compound & space group & system & theory & remark & result & observed \\
\hline
Ba3NdRu2O9 & P63/mmc & - & r2SCAN and PBEsol+U & has imaginary modes & electronic dielectric constant 7.16; index of refraction (n) 2.68; linear birefringence 0.705; sub-gap reflectivity R 0.208; αe 36.7 Å³ per formula unit; largest ωLO among the polar modes 715 cm^-1 & - \\
Sn7Te10 & R-3m & - & r2SCAN+rVV10 & - & mean Sn on-site force constant 71 N/m; mean Te on-site force constant 68 N/m & - \\
1T-PtS2 & P-3m1 & - & r2SCAN+rVV10 & without LO-TO splitting & highest Γ-point phonon frequency 344 cm^-1 & PtS2 (P-3m1): highest zone-centre phonon 343 cm⁻¹ (film, Raman) \\
La3Ge6N11 & P4bm & - & r²SCAN & - & Frohlich coupling strength for holes 3.01; hole-polaron binding energy Eb 171 meV; hole-polaron mass m_pol 4.0 mₑ; average energy of the polar longitudinal-optic modes 55 meV & - \\
ordered Mg2Sn0.5Si0.5 & R-3m & - & r²SCAN & without LO-TO splitting & highest Γ-point phonon frequency 282 cm^-1 & - \\
x-Ca2SiO4 & P21/c & - & r²SCAN & - & specific isochoric heat capacity cv at T = 298 K 0.728 kJ/(kg K) & - \\
AsPO5 & P212121 & at a temperature of 300 K & r²SCAN & - & third- to second-order force ratio F3/F2 in percent at classical thermal displacements 12; four-phonon share of heat-carrying phonon scattering in per cent 11; percentage contribution of tunneling to thermal conductivity 4 & - \\
CrVO3 & R-3 & at 300 K & r2SCAN+U & - & phonon thermal conductivity in the a direction inside one 100 nm grain 18 W m-1 K-1; b-axis κph within one 100 nm crystallite 18 W m-1 K-1; phonon thermal conductivity in the c direction inside one 100 nm grain 19 W m-1 K-1 & - \\